Computed values

Ba1 Li2 Nb2 O7 [I4/mmm]
functional: HSE06 hybrid DFT
theoretical widest gap near the Fermi level: 2.981 eV
theoretical gap between filled and empty levels: 2.981 eV

1T-PtS2 [P-3m1]
functional: r2SCAN+SOC
theoretical widest gap near the Fermi level: 0.829 eV
theoretical gap between filled and empty levels: 0.829 eV
measured: band gap 0.95 eV (layer-type structure)

GdSF (gadolinium fluorosulfide) [P4/nmm], Vac_{F}^{×} defect, 24-atom host supercell
functional: r2SCAN meta-GGA
theoretical widest gap near the Fermi level: 0.874 eV
theoretical gap between filled and empty levels: 0.260 eV
measured: undoped GdSF (P4/nmm): band gap 2.53 eV (optical absorption edge)

Rb3CoH6 [Fm-3m], neutral Co vacancy, 40-atom cell
functional: HSE06 hybrid DFT
theoretical widest gap near the Fermi level: 3.884 eV
theoretical gap between filled and empty levels: 0.000 eV

Bi2 S4 Sr3 Te2 [R-3m], Vac_{S}^{×} defect (next to 6 Sr), 33-atom host supercell
functional: HSE06+D3(BJ)
theoretical widest gap near the Fermi level: 1.116 eV
theoretical gap between filled and empty levels: 0.170 eV

Al2 N6 Sc3 Y1 [Cm], O_{N} defect (next to 1 Al and 5 Sc), dopant: O, 16.7%
functional: r2SCAN+rVV10
theoretical widest gap near the Fermi level: 1.319 eV
theoretical gap between filled and empty levels: 0.000 eV

Mo1 S2 Se2 W1 [Pmn2_1]
functional: DFT (PBEsol)
theoretical widest gap near the Fermi level: 0.937 eV
theoretical gap between filled and empty levels: 0.937 eV
measured: Mo1 S2 Se2 W1 (alloy, P63/mmc): optical gap 1.74 eV (nanostructure, UV-Vis absorbance)

Hg3 S4 Se2 Zn3 [Cm], Zn_{i}^{×} defect, 36-atom host supercell
functional: vdW-DF2
remark: doubtful: a label or description may not fit the structure that was computed
theoretical widest gap near the Fermi level: 0.357 eV
theoretical gap between filled and empty levels: 0.357 eV

Cd1 Hg1 Te2 [P2_1/c], Vac_{Cd}^{×} defect, 32-atom host supercell
functional: GW (G0W0@r2SCAN)
theoretical widest gap near the Fermi level: 1.123 eV
theoretical gap between filled and empty levels: 1.123 eV

CTAS (Ca3Al3Si2TaO14)
functional: RS-DDH
theoretical widest gap near the Fermi level: 7.841 eV
theoretical gap between filled and empty levels: 7.841 eV

Ba1 Lu2 O4 [Fd-3m]
functional: r2SCAN+rVV10
theoretical widest gap near the Fermi level: 3.296 eV
theoretical gap between filled and empty levels: 3.296 eV

monoclinic yttrium niobate, Hf_{Nb} defect, 1/4 substitution
functional: M06-SX
theoretical widest gap near the Fermi level: 4.731 eV
theoretical gap between filled and empty levels: 0.534 eV
net spin moment of the cell: 1 μB
largest spin moment on one atom: 0.337 μB
measured: undoped YNbO4 (C2/c): band gap 4.4 eV (transmittance)

cubic potassium bismuthide
functional: HSE06 hybrid DFT
theoretical widest gap near the Fermi level: 0.729 eV
theoretical gap between filled and empty levels: 0.729 eV

LaInO3 [P63/mmc], Y substituting for La, 1 in 6
functional: GW (G0W0@r2SCAN)
theoretical widest gap near the Fermi level: 3.508 eV
theoretical gap between filled and empty levels: 3.508 eV

GeSe2 (germanium diselenide) [I-42d]
functional: GW (G0W0@r2SCAN)
theoretical widest gap near the Fermi level: 2.999 eV
theoretical gap between filled and empty levels: 2.999 eV
measured: GeSe2 (amorphous): optical gap 2.2 eV (optical absorption)

ScPbIO6 [P312]
functional: DFT (PBEsol)
theoretical widest gap near the Fermi level: 1.687 eV
theoretical gap between filled and empty levels: 1.687 eV

B-tantalum(V) oxide, Vac_{O}^{×} defect (site 3 of 3), 28-atom host supercell
functional: optB86b-vdW
theoretical widest gap near the Fermi level: 2.029 eV
theoretical gap between filled and empty levels: 0.536 eV
measured: undoped Ta2O5 (phase not stated): band gap 4.0 eV (approximate)

C3 N6 Y2 [C2/m], Cl_{N} defect (site 3 of 3), dopant: Cl, 8.33%
functional: r2SCAN meta-GGA
theoretical widest gap near the Fermi level: 3.518 eV
theoretical gap between filled and empty levels: 3.518 eV

Al2 Ga1 In1 P4 [P222_1], Vac_{In}^{×} defect, 32-atom host supercell
functional: TASK
theoretical widest gap near the Fermi level: 2.016 eV
theoretical gap between filled and empty levels: 0.000 eV

Cl8 Mn3 Na2 [R-3m], F_{Cl} defect (3-fold site), 1/16 substitution
functional: PBEsol+U
theoretical widest gap near the Fermi level: 3.986 eV
theoretical gap between filled and empty levels: 3.986 eV

La1 O8 Ta2 Y1 [C2], Zr_{Ta} defect (site 1 of 2), 1/4 substitution
functional: DFT (PBEsol)
theoretical widest gap near the Fermi level: 3.933 eV
theoretical gap between filled and empty levels: 0.000 eV

Mg1 Se1 Te3 Zn3 [Cm], Mg_{Zn}^{×} defect (next to 1 Se and 3 Te), 32-atom host supercell
functional: HSE06 hybrid DFT
theoretical widest gap near the Fermi level: 1.983 eV
theoretical gap between filled and empty levels: 1.983 eV

rhombohedral BiFeO3 [R3c], Lu substituting for Bi, 1 in 8
functional: r2SCAN meta-GGA
theoretical widest gap near the Fermi level: 1.862 eV
theoretical gap between filled and empty levels: 1.862 eV

scheelite-type lutetium orthovanadate [I4_1/a], Ge_{O} defect, 1/16 substitution
functional: SCAN
theoretical widest gap near the Fermi level: 1.467 eV
theoretical gap between filled and empty levels: 0.528 eV
measured: undoped LuVO4 (I41/amd): band gap 3.79 eV (normal-incidence reflectance maximum)